Simulation summary

Calculations on beta-tungsten with SevenNet-l3i5 (machine-learned potential) yield a mean atomic volume of 16 A^3/atom. As measured, W (Pm-3n) has a volume of 16.42 Å³/atom (diffraction).

Calculations on the Ag-In compound AgIn5 in I4/mcm with hybrid DFT (HSE06) (remark: doubtful) yield a density of electronic states g(E) within roughly 0.4 eV on either side of the Fermi level of 0.332 states/eV per atom.